SnSi$_5$ (space group I$\bar{4}$m2); BEEF-vdW; volume: 23 Å³/atom
BiSeBr (space group P6$_3$mc); vdW-DF3-opt1; volume: 31 Å³/atom
Be$_2$SnZn$_2$Te$_5$ (space group Imm2); PBEsol; volume: 27 Å³/atom
CuInS2 (space group R3m); PET-OMat-S+D3(BJ) (machine-learned potential); volume: 21 Å³/atom; vs experimental value: CuInS2 (I-42d): volume 21.22 Å³/atom (diffraction)
PdPtH$_6$ (space group R$\bar{3}$), under biaxial strain of +1.6% in the (10$\bar{1}$0) plane; r2SCAN; volume: 9 Å³/atom
half-Heusler ZrPtSn; r2SCAN; volume: 22 Å³/atom
Cu$_2$MnTiS$_2$Se$_2$ (space group Fmm2); PBEsol (remark: not the ground state); volume: 20 Å³/atom
CaHf2MgO6 (space group #44); PBEsol; volume: 12 Å³/atom
SnGe4S2Te3 (space group Cm); optB86b-vdW; volume: 26 Å³/atom
LiSi$_2$P$_3$ (space group Imm2); PBEsol+D3(BJ); volume: 18 Å³/atom
BaZnGe (space group Cmcm); PET-OMat-S (machine-learned potential); volume: 28 Å³/atom; vs experimental value: BaZnGe (P63/mmc): volume 27.68 Å³/atom (diffraction)
LaFe$_2$P$_2$ (space group I4/mmm), P = 6 GPa; CHGNet 0.3.0 (machine-learned potential); volume: 15 Å³/atom